LiPH₂S₂ (#12) / r2SCAN+D4 / cell volume per atom 16.5 Å³ per atom
CsYHgTe3 (Cmcm) / r2SCAN+rVV10 / cell volume per atom 36.6 Å³ per atom
La₂Hg₆Cd₈Zn₃ (#166) / DFT-r2SCAN / cell volume per atom 21.8 Å³ per atom
TlLaBrCl₃ (#26) / r2SCAN+rVV10 / cell volume per atom 27.6 Å³ per atom
CaPbCu2Te3 (Pnma) / r2SCAN+rVV10 / cell volume per atom 27.8 Å³ per atom
K2Pb2O3 (R-3m) / DFT-r2SCAN / cell volume per atom 22.7 Å³ per atom [experiment: K2Pb2O3 (I213): volume 21.31 Å³/atom (diffraction)]
ZrTaTc₂ (#225) / DFT-r2SCAN / cell volume per atom 16.7 Å³ per atom
Ag2PdCl4 (P4/mmm) / r2SCAN+rVV10 / cell volume per atom 21.9 Å³ per atom [experiment: Ag2PdCl4 (Cmce): volume 23.43 Å³/atom (diffraction)]
KAuS (#63) / DFT-HSE06 / cell volume per atom 29.1 Å³ per atom [experiment: volume 26.89 Å³/atom (diffraction)]
In₃Se₃Br (#156) / r2SCAN+rVV10 / cell volume per atom 30.4 Å³ per atom
HgCd3S4 (P-3m1) / r2SCAN+rVV10 / cell volume per atom 25.7 Å³ per atom
Ag₂ZnI₄ (#82) / r2SCAN+rVV10 / cell volume per atom 34.3 Å³ per atom
Li₄(BH₄)Cl₃ (#36) / DFT-r2SCAN / cell volume per atom 14.3 Å³ per atom
Hf₃Pb (#139) / DFT-r2SCAN / cell volume per atom 22.3 Å³ per atom
Ni₃FeO₄ (#12) / r2SCAN+U / cell volume per atom 9.4 Å³ per atom
Cs₂Au₃Hg (#51) / r2SCAN+rVV10 / cell volume per atom 30.4 Å³ per atom
KBi(CO3)2 (C2/c) / DFT-HSE06 / cell volume per atom 14.6 Å³ per atom
WZ InAs / HSE06+D3 / cell volume per atom 27.4 Å³ per atom [experiment: InAs (F-43m): volume 27.79 Å³/atom (diffraction)]
Cs₃PO₄ (#62) / DFT-r2SCAN / cell volume per atom 22.1 Å³ per atom
Sr₂GaGeN (#11) / DFT-HSE06 / cell volume per atom 23.4 Å³ per atom
SrCuGe₃ (#107) / DFT-PBEsol / cell volume per atom 19.5 Å³ per atom
CsZnPO₄ (#33) / DFT-HSE06 / cell volume per atom 17.1 Å³ per atom [experiment: volume 16.83 Å³/atom (diffraction)]
ordered CsSn₀.₅Ge₀.₅Br₃ (#38) / r2SCAN+rVV10 / cell volume per atom 36.7 Å³ per atom
LuSeCl (#59) / r2SCAN+D4 / cell volume per atom 27.4 Å³ per atom